Simulation summary

rSCAN run on MnCu4Zn5 in P4/mmm finished: magnetic moment = 0.33 μB per atom
DFT (PBEsol) run on tetragonal Ru4FeGa5 in #123 finished: formation enthalpy = -0.27 eV atom⁻¹
WC run on tetragonal HfRh4Cu2Si in #123 finished: electronic DOS in a window of about ±0.2 eV centered on the Fermi energy = 0.571 states/eV per atom
HSEsol run on elemental bismuth-IV, -3% uniaxial strain parallel to [010] finished: calculated bandgap = 0.00 eV; vs measured: Bi (phase not stated): band gap = 0.8 eV (monolayer, planar honeycomb bonded to SiC(0001), topologically nontrivial gap)
mBEEF run on tetragonal BaSn in #123 finished: formation enthalpy = -0.61 eV atom⁻¹
PET-MAD-S 1.6 (machine-learned potential) run on In5AlP6 in Pm finished: θD from the mean sound velocity = 309.2 K
WC run on Ti4PbSiN2 in P2/m finished: calculated bandgap = 0.00 eV
r2SCAN meta-GGA run on orthorhombic copper silver sulfide in #63, (001) plane strained biaxially by -3% finished: maximum first-shell bond length around sulfur = 2.455 Å
DFT (PBEsol) run on C54 titanium digermanide, -3% uniaxial strain parallel to [010] finished: electronic DOS in a window of about ±0.2 eV centered on the Fermi energy = 0.360 states/eV per atom, strain energy = 13.05 meV per atom, uniaxial stress (+ tensile, − compressive) = -8.891 GPa
BEEF-vdW run on triclinic Hf3PtSe8 in #1, Cm site ordering (remark: doubtful: it includes the strain energy of another functional's geometry) finished: energy per atom referenced to the C2/m atomic arrangement = -0.106 meV per atom
PET-OMat-S (machine-learned potential) run on Co3Ni2Cu in P3m1 finished: formation enthalpy = 0.03 eV atom⁻¹
HSE06+D3 run on trigonal Ga5Al3Se5S3 in #156, -0.75% uniaxial strain parallel to [1-100] finished: average transverse strain = 0.191 %
RPA@r2SCAN run on tetragonal Ti2MnNi2CoAl2 in #115 (remark: doubtful: it includes the strain energy of another functional's geometry) finished: formation enthalpy = -0.47 eV atom⁻¹
PET-OMat-S (machine-learned potential) run on bcc Y in Im-3m, at 2 GPa finished: atomic volume = 31.0 Å3/atom; vs measured: Y (P63/mmc) at ambient pressure: volume = 33.79 Å³/atom (diffraction)
AM05 run on orthorhombic InBi2Te4 in #55 finished: electronic DOS in a window of about ±0.4 eV centered on the Fermi energy = 0.344 states/eV per atom
SCAN run on rhombohedral Al4B3P3As4 in #160, uniaxial [0001] strain of +1.5%, laterally clamped finished: directionally averaged hole effective mass (harmonic mean) = 0.294 m_e
DFT (PBEsol) run on monoclinic Pb2GeTe4 in #11 (remark: without LO-TO splitting) finished: highest optical phonon frequency at Γ = 221 cm^-1
HSE06 hybrid DFT run on orthorhombic AlGa2N2P in #44 finished: calculated bandgap = 1.10 eV
TPSS run on cubic potassium hexabromoiridate finished: electronic DOS in a window of about ±0.2 eV centered on the Fermi energy = 0.889 states/eV per atom
r2SCAN+rVV10 run on HfZrMoTe6 in P3m1 finished: electronic DOS in a window of about ±0.2 eV centered on the Fermi energy = 0.367 states/eV per atom
DFT (PBEsol) run on rock salt indium(II) telluride finished: reflectance at 589 nm = 54.47 %, n(589 nm) = 4.752, imaginary refractive index (589 nm) = 2.944, n(193 nm) = 1.205, imaginary refractive index (193 nm) = 2.225
r2SCAN meta-GGA run on NiCoAl4 in P3m1 finished: atomic volume = 13.4 Å3/atom
SevenNet-0 (machine-learned potential) run on orthorhombic SrIrNi in #74 finished: atomic volume = 18.3 Å3/atom
PET-MAD-S 1.6 (machine-learned potential) run on V4GaGe in P4/mmm finished: formation enthalpy = -0.27 eV atom⁻¹
r2SCAN meta-GGA run on orthorhombic In2GaP3 in #71 finished: formation enthalpy = -0.04 eV atom⁻¹
r2SCAN+D3(BJ) run on monoclinic TiPt3S3Te4Se in #8 finished: atomic volume = 22.9 Å3/atom
r2SCAN meta-GGA run on hexagonal YNi4B in #191, pressurized to 10 GPa finished: atomic volume = 11.6 Å3/atom
DFT (PBEsol) run on hexagonal YPd2Mg3 in #191 finished: calculated bandgap = 0.00 eV
r2SCAN+D3(BJ) run on monoclinic Hf4ZrS10 in #12, shear strain of +1.5% between the [010] and [001] directions (remark: doubtful) finished: electron band mass = 0.65 m_e
r2SCAN meta-GGA run on trigonal Al3NP2 in #156 finished: isotropic aggregate VS = 4.626 km/s, θD from the mean sound velocity = 598.7 K
r2SCAN+rVV10 run on tetragonal Mo2FePt9 in #123, fixed Cr2FePt9 cell finished: calculated bandgap = 0.00 eV
r2SCAN meta-GGA run on hexagonal ferrous sulfide in #194, fixed VS cell finished: magnetic moment = 1.71 μB per atom